DFT results

| Compound | Symmetry | System | Functional | Remark | Ionization energy [eV] | measured |
|---|---|---|---|---|---|---|
| monoclinic Hf2Se3S3 | Pm | ultrathin sheet, 1-layer slab | r2SCAN+D3(BJ) | doubtful | 5.92 | - |
| trigonal Ga2AlSb3 | P3m1 | (11-20) facet, t_film = 8.8 Å | PBE | - | 4.64 | - |
| monoclinic KAgSiO3 | C2/c | (001) facet, t_film = 10.0 Å | PBE+D3(BJ) | - | 3.90 | - |
| rhombohedral Al2NP | R3m | (11-20) facet, t_film = 10.3 Å | PBEsol | - | 4.89 | - |
| K2HgO2 | I4/mmm | (100) surface, 3.9 Å film | HSE06@PBE | - | 4.06 | - |
| HfSSe | P3m1 | sheet, 5 layers | HSE06@PBE | - | 6.14 | - |
| baddeleyite (zirconia) | - | (010) facet, t_film = 5.2 Å | HSE06@PBE | - | 5.01 | - |
| monoclinic SnPtS2Se2 | Pm | ultrathin sheet, layer count 2 | LDA | doubtful | 6.12 | - |
| triclinic arsenic trisulfide | P-1 | ultrathin sheet, 1-layer slab | HSE06@PBE | - | 6.24 | - |
| magnesium titanate | - | substitutional chlorine on the oxygen site (ClO) in a sheet, 1 out of 18 | HSE06 | doubtful | 3.29 | - |
| cubic potassium thioantimonate | I-43m | (001) facet, t_film = 7.7 Å | PBEsol | - | 5.85 | - |
| orthorhombic Cd3SSeTe | Imm2 | (010) facet, t_film = 8.9 Å | revTPSS | - | 5.46 | - |
| rhombohedral In5P2AsSb2 | R3m | (11-20) facet, t_film = 6.5 Å | HSEsol | - | 5.28 | - |
| alpha-quartz silica | P3121 | (0001) facet, t_film = 7.3 Å | HSE06@PBE | - | 9.83 | SiO2 (amorphous): ionisation energy = 9.4 eV |
| 2H-tungsten disulfide | - | ultrathin sheet, 1-layer slab | rev-vdW-DF2 | - | 5.91 | WS2 (R3m): ionisation energy = 5.74 eV (film, 1 layer) |
| zinc-blende GaP | F-43m | (110) surface, 11.5 Å film | LAK | - | 5.73 | ionisation energy = 5.95 eV ((110) face) |
| tetragonal Pb4SnSe5 | I4/mmm | (110) facet, t_film = 9.1 Å | PBEsol | - | 4.24 | - |
| HfSiO4 | F-43m | (110) surface, 5.8 Å film | PBE | - | 7.69 | - |
| YAl3N4 | P3m1 | (11-20) surface, 4.9 Å film | PBE | - | 4.29 | - |
| trigonal Ge2SbBiS5 | P3m1 | ultrathin sheet, layer count 2 | LDA | doubtful | 5.69 | - |
| orthorhombic lithium metagermanate | Cmc21 | (100) facet, t_film = 14.5 Å | LAK | - | 6.57 | - |
| orthorhombic CsAuO | Cmcm | (100) facet, t_film = 8.7 Å | HSE06@PBE | - | 3.77 | - |
| Mg2Zn2S3Se | P3m1 | (11-20) surface, 3.9 Å film | WC | - | 6.13 | - |
| hexagonal diamond Si | P63/mmc | (0001) surface, 12.7 Å film, hydrogen-capped | PBEsol | - | 4.53 | - |
| monoclinic In2Ga4SeS5 | Cm | ultrathin sheet, layer count 2 | PBE+D3(BJ) | doubtful | 5.81 | - |
| orthorhombic InGa2Al2P5 | Imm2 | (100) facet, t_film = 3.9 Å | PBEsol | - | 5.47 | - |
| monoclinic BiSbSeTe2 | C2/m | ultrathin sheet, layer count 2 | PBE+D4 | - | 4.97 | - |
| rhombohedral Sn2BiNbO6 | R3 | ultrathin sheet, layer count 2 | r2SCAN+rVV10 | doubtful | 5.26 | - |
| BiSb3Se6 | - | ultrathin sheet | PBEsol | - | 5.48 | - |
| ZnTiO2Cl2 | - | ultrathin sheet | PBE | doubtful | 7.52 | - |
| hexagonal boron nitride | P-6m2 | ultrathin sheet, layer count 3 | PW91 | - | 5.82 | - |
| trigonal MgCdZnTe3 | P3m1 | (11-20) facet, t_film = 4.5 Å | PBE | - | 5.58 | - |